Computed values

RhSi in P2$_1$/c, #14 by PET-OMATPES (a learned potential that was trained on r2SCAN), at its own relaxed structure and not DFT's -> volume 13.3 Å³ per atom [measured: volume 13.04 Å³/atom (diffraction)]